zinc-blende NiN by GGA-PBEsol (remark: doubtful) -> density 6.226 g/cm³
gamma-brass (Cu5Zn8), +0.5% biaxial strain in the (001) plane by GGA-PBE -> density 7.915 g/cm³, mean distance to the nearest neighbour 2.551 Å, shortest distance from Cu to its first shell of neighbours 2.541 Å, longest distance from Cu to its first shell of neighbours 2.842 Å, strain normal to the (001) plane -0.357 %
Ti2IrNiSi2 (P21/m) by GGA-PBE -> density 7.979 g/cm³, mean distance to the nearest neighbour 2.433 Å, lattice constant a 6.231 Å, lattice constant b 3.757 Å, lattice constant c 7.162 Å, β of the conventional cell 90.40 °
CaSn4O8 (R-3m) by GGA-PBEsol -> density 5.038 g/cm³, mean distance to the nearest neighbour 2.163 Å, lattice constant a 6.548 Å, lattice constant c 17.12 Å, mean distance from the Sn site to its 6 nearest neighbours 2.194 Å
Co3NiFe8 (Pm-3m) by GGA-PBEsol -> density 7.253 g/cm³, mean distance to the nearest neighbour 2.329 Å, lattice constant a 5.385 Å, mean distance from the Fe site to its 4 nearest neighbours 2.332 Å
Ba2ZrPbO6 (P4/mmm) by GGA-PBEsol -> density 7.315 g/cm³, mean distance to the nearest neighbour 2.275 Å, lattice constant a 4.242 Å, lattice constant c 8.441 Å, mean distance from the Zr site to its 6 nearest neighbours 2.101 Å
Mo2SeTe3 (P3m1) by rev-vdW-DF2 -> density 7.524 g/cm³, mean distance to the nearest neighbour 2.672 Å, lattice constant a 3.476 Å, lattice constant c 13.79 Å, mean distance from the Mo site to its 6 nearest neighbours 2.685 Å
Ga2Al2N3Sb (Pm) by GGA-PBEsol -> density 4.771 g/cm³, mean distance to the nearest neighbour 1.981 Å, lattice constant a 5.146 Å, lattice constant b 3.231 Å, lattice constant c 7.483 Å, β of the conventional cell 92.09 °
Al2V3Mo3 (Pmm2) by GGA-PBE -> density 6.956 g/cm³, mean distance to the nearest neighbour 2.615 Å, lattice constant a 3.198 Å, lattice constant b 4.331 Å, lattice constant c 8.526 Å, mean distance from the Al site to its 14 nearest neighbours 2.859 Å
VC (P63/mmc), started as wurtzite by LDA -> density 5.199 g/cm³, mean distance to the nearest neighbour 1.963 Å, lattice constant a 3.400 Å, lattice constant c 4.016 Å, shortest distance from V to another atom 1.963 Å [measured: VC (Fm-3m): density = 5.81 g/cm³]
ZrSiO4 (C2221) by GGA-PBE -> density 2.362 g/cm³, mean distance to the nearest neighbour 1.737 Å, lattice constant a 11.29 Å, lattice constant b 11.40 Å, lattice constant c 8.011 Å, mean distance from the Zr site to its 4 nearest neighbours 1.960 Å [measured: ZrSiO4 (zircon, I41/amd): density = 4.7 g/cm³ (298 K)]
Pd3Cu3Si2 (Pmmm) by GGA-PBEsol -> density 9.194 g/cm³, mean distance to the nearest neighbour 2.575 Å, lattice constant a 3.579 Å, lattice constant b 3.721 Å, lattice constant c 7.676 Å, mean distance from the Cu site to its 12 nearest neighbours 2.622 Å
NaPF6 (R-3) by GGA-PBEsol -> density 2.643 g/cm³, mean distance to the nearest neighbour 1.713 Å, lattice constant c 13.68 Å, mean distance from the P site to its 6 nearest neighbours 1.628 Å [measured: NaPF6 (Fm-3m): density = 2.369 g/cm³ (298 K)]
SnTe (R-3m) by rev-vdW-DF2 -> density 6.097 g/cm³, mean distance to the nearest neighbour 2.967 Å, lattice constant a 4.347 Å, lattice constant c 24.59 Å, mean distance from the Sn site to its 6 nearest neighbours 3.143 Å [measured: SnTe (β, cubic, Fm-3m): density = 6.445 g/cm³]
Cu2AlGaO4 (P-3m1) by GGA-PBEsol -> density 5.745 g/cm³, mean distance to the nearest neighbour 1.873 Å, lattice constant a 2.907 Å, lattice constant c 11.36 Å, mean distance from the Al site to its 6 nearest neighbours 1.929 Å
Sn2NF4I (Pmmm) by GGA-PBEsol -> density 4.154 g/cm³, mean distance to the nearest neighbour 2.197 Å, lattice constant a 4.036 Å, lattice constant b 5.311 Å, lattice constant c 8.472 Å, mean distance from the I site to its 2 nearest neighbours 2.656 Å
Ba2ScNbO6 (Amm2) by r²SCAN -> density 5.935 g/cm³, mean distance to the nearest neighbour 2.138 Å, lattice constant a 8.255 Å, lattice constant b 5.861 Å, lattice constant c 5.882 Å, mean distance from the Sc site to its 6 nearest neighbours 2.118 Å
HfW2VO8 (P2/m) by GGA-PBEsol -> density 8.860 g/cm³, mean distance to the nearest neighbour 1.974 Å, lattice constant a 4.669 Å, lattice constant b 3.143 Å, lattice constant c 9.263 Å, β of the conventional cell 90.42 °
Cs2CdSe2O6 (R-3m) by r²SCAN -> density 5.069 g/cm³, mean distance to the nearest neighbour 2.044 Å, lattice constant a 5.852 Å, lattice constant c 20.95 Å, mean distance from the Cs site to its 9 nearest neighbours 3.228 Å [measured: a = 5.825, c = 20.801 Å (298 K, diffraction)]
GaAlNSb (Pm) by GGA-PBE -> density 5.138 g/cm³, mean distance to the nearest neighbour 2.142 Å, lattice constant a 6.135 Å, lattice constant b 3.641 Å, lattice constant c 6.727 Å, β of the conventional cell 90.49 °
Hg3Se2Te (P-3m1) by r²SCAN -> density 9.726 g/cm³, mean distance to the nearest neighbour 2.908 Å, lattice constant a 4.138 Å, lattice constant c 10.22 Å, mean distance from the Hg site to its 6 nearest neighbours 2.935 Å
Sc3AlN4 (P-6m2) by GGA-PBEsol -> density 3.652 g/cm³, mean distance to the nearest neighbour 2.090 Å, lattice constant a 3.621 Å, lattice constant c 8.725 Å, mean distance from the Sc site to its 4 nearest neighbours 2.110 Å
rock-salt TiN, +1.2% biaxial strain in the (001) plane by GGA-PBE -> density 5.258 g/cm³, mean distance to the nearest neighbour 2.113 Å, shortest distance from Ti to its first shell of neighbours 2.113 Å, longest distance from Ti to its first shell of neighbours 2.150 Å, strain normal to the (001) plane -0.543 % [measured: unstrained TiN (Fm-3m): density = 5.43 g/cm³ (theoretical (fully dense) value)]
MgRuP2 (R3m) by r²SCAN -> density 3.798 g/cm³, mean distance to the nearest neighbour 2.303 Å, lattice constant a 3.798 Å, lattice constant c 19.67 Å, mean distance from the Mg site to its 4 nearest neighbours 2.520 Å